wolframite-type MgWO₄ in P2/c was studied in HSE06+D3 (remark: without LO-TO splitting), where its top optical phonon equals 956 cm⁻¹. When MgWO4 (P2/c) is measured, the highest zone-centre phonon is 916.8 cm⁻¹ (wolframite, single crystal, Raman scattering).
monoclinic RbBa₂P₅O₁₅ in Pc was studied in PBEsol, where its computed least direct gap equals 5.31 eV.
Yb2Ti2O7 in Fd-3m was studied in MS2, where its bulk modulus equals 198 GPa. Experiment gives it a bulk modulus of 219 GPa (high-pressure X-ray diffraction).
Within HSE06+D3, fluorite-type SrF₂ is found to have a volume of 15.9 Å³ per atom. When it is measured, the volume is 15.54 Å³/atom (diffraction).
MnWO4 in P2/c was studied in rev-vdW-DF2 (remark: in its own antiferromagnetic order), where its net moment equals 0.00 μB per atom.
Within HSE06+D3, hexagonal Pd₂Ge is found to have a lattice constant a of 6.638 Å and a lattice constant c of 3.353 Å. As measured, Pd2Ge (P-62m) has a = 6.712, c = 3.408 Å (Fe2P type).
alpha-PbAlO(BO₃) was studied in BLYP, where its lattice constant a equals 7.317 Å, its lattice constant b equals 5.884 Å and its lattice constant c equals 8.166 Å. Experimentally, it has a = 6.921, b = 5.713, c = 8.021 Å (diffraction, on the paper's own axes).
BiSbTeSe2 in R3m was studied in BLYP (remark: it relaxed far from the starting structure), where its lattice constant a equals 4.326 Å and its lattice constant c equals 45.564 Å. In experiments on it, a = 4.16, c = 29.41 Å (powder XRD of crushed crystals).
Within AM05, CsCl-type LaAg in Pm-3m is found to have a lattice constant a of 3.762 Å. In the lab, it shows a = 3.814 Å (CsCl type, polycrystal, 298 K, X-ray diffraction).
Within an optimally tuned hybrid, corundum (Al₂O₃) (geometry optimized with r2SCAN) is found to have a computed band gap of 9.85 eV. As measured, Al2O3 (R-3c) has a band gap of 9.0 eV (sapphire).
monoclinic Ca₃ZrSi₂O₉ in P2₁/c was studied in RPBE, where its volume equals 13.9 Å³ per atom. When Ca3ZrSi2O9 (P21/c) is measured, the volume is 13.05 Å³/atom (diffraction).
C14 NbFe₂ was studied in B3LYP, where its spin moment of Nb equals 0.50 μB and its spin moment of Fe equals 2.93 μB.
Within HSE06+D3, Na2Ti6O13 in C2/m is found to have a computed least direct gap of 4.77 eV. In experiments on Na2Ti6O13 (C2/m), the band gap is 3.5 eV (powder).
Within PBE, EuIr2Si2 in I4/mmm is found to have a longitudinal speed of sound of 4.86 km/s, a transverse speed of sound of 2.93 km/s and a Debye temperature of 371 K. In the lab, EuIr2Si2 (I4/mmm) shows a Debye temperature of 270 K (single crystal, calorimetric, low-temperature specific heat).
Within r2SCAN+D4, LiGdF4 in I41/a is found to have an energy of formation of -4.02 eV per atom.
trigonal EuCd₂P₂ in P-3m1 was studied in BLYP, where its energy of formation equals -0.63 eV per atom.
Within r2SCAN+rVV10, hcp Ho in P6₃/mmc (remark: 4f moments left out) is found to have a spin moment of Ho of 0.34 μB. Measurements on it find an ordered moment of 9.5 μB (hexagonal, for Ho, neutron diffraction).
1:2 ordered perovskite Ba₃MgTa₂O₉ was studied in LDA, where its electronic permittivity equals 4.68.
tetragonal TlInSe₂ in I4/mcm was studied in vdW-DF3-opt2, where its bulk modulus equals 30 GPa.
LiYF4 in I41/a was studied in HSEsol, where its bulk modulus equals 89 GPa. In the lab, it shows a bulk modulus of 81 GPa (Voigt average of ultrasonic elastic constants).
Within vdW-DF3-opt2, palmierite-type Ba₃V₂O₈ (remark: without LO-TO splitting) is found to have a top optical phonon of 851 cm⁻¹.
Within HSEsol, CsCl-type CsAu is found to have a computed least direct gap of 1.67 eV.
monoclinic LaVI₅O₁₆ in P2₁/c was studied in HSEsol, where its volume equals 14.9 Å³ per atom. Experimentally, LaVI5O16 (P21/c) has a volume of 15.52 Å³/atom (293 K, diffraction).
α-Mn₂SiO₄ was studied in SCAN, where its volume equals 11.4 Å³ per atom. When Mn2SiO4 (Pnma) is measured, the volume is 11.62 Å³/atom (diffraction).
K2EuGeSe5 in P21/c was studied in PBE+D3, where its spin moment of Eu equals 6.73 μB.
Within PET-OMat (a learned potential that was trained on PBE), at its own relaxed structure and not DFT's, rhombohedral Th₃N₄ in R-3m is found to have an energy of formation of -1.60 eV per atom. Measurements on Th3N4 (R-3m) find a formation enthalpy of -1290 kJ/mol (298 K, direct measurement of the heat of formation).
xenotime TmPO₄ was studied in AM05, where its elastic constant C33 equals 385 GPa, its elastic constant C44 equals 81.1 GPa and its elastic constant C66 equals 22.2 GPa. When it is measured, the C44 is 67 GPa (zircon, earlier measurement) and the C66 is 16 GPa (zircon, earlier measurement).
chalcopyrite CuGaS2 in I-42d was studied in optB86b-vdW (remark: without LO-TO splitting), where its top optical phonon equals 348 cm⁻¹. In the lab, CuGaS2 (I-42d) shows a highest zone-centre phonon of 372 cm⁻¹ (chalcopyrite, Raman spectroscopy).
Heusler Ru₂HfSn (geometry optimized with r2SCAN) was studied in RPA (remark: from white Sn), where its energy of formation equals -0.73 eV per atom.
cubic NaClO₃ was studied in revPBE (remark: of the electrons alone, at long wavelengths), where its refractive index equals 1.48 and its birefringence equals 0.000. Experiment gives it a refractive index of 1.513 (at 656.3 nm, 298 K).
tetragonal BaO2 in I4/mmm was studied in revPBE+D3, where its static permittivity equals 17.6. Experiment gives BaO2 (I4/mmm) a static permittivity of 10.7 (298 K, at 2 MHz).
Within BLYP, 211 MAX phase Ti₂AlC (remark: without LO-TO splitting) is found to have a top optical phonon of 602 cm⁻¹.